First-principles data

## Ba₂NiH₅ (I4mm, tetragonal)
r2SCAN results
max. atomic moment: 0.73 μ_B
net magnetization: 0.00 T
energetic preference for ferromagnetism over the lowest-lying alternative ordering: -43 meV per magnetic atom

## Co₁₀OsB₃ (Fm-3m, cubic)
r2SCAN results
max. atomic moment: 1.65 μ_B
net magnetization: 1.10 T
absolute value of the spin polarization at EF: 11 %
energetic preference for ferromagnetism over the lowest-lying alternative ordering: 73.8 meV per magnetic atom

## O'3-NaMnO₂
r2SCAN results
max. atomic moment: 3.22 μ_B
net magnetization: 0.00 T
energetic preference for ferromagnetism over the lowest-lying alternative ordering: -73 meV per magnetic atom
observed: ordered moment 2.92 μB (for Mn)

## LiFe₆Ge₆ (P6/mmm, hexagonal)
r2SCAN results
max. atomic moment: 2.39 μ_B
net magnetization: 0.00 T
absolute value of the spin polarization at EF: 0.00 %
energetic preference for ferromagnetism over the lowest-lying alternative ordering: -37 meV per magnetic atom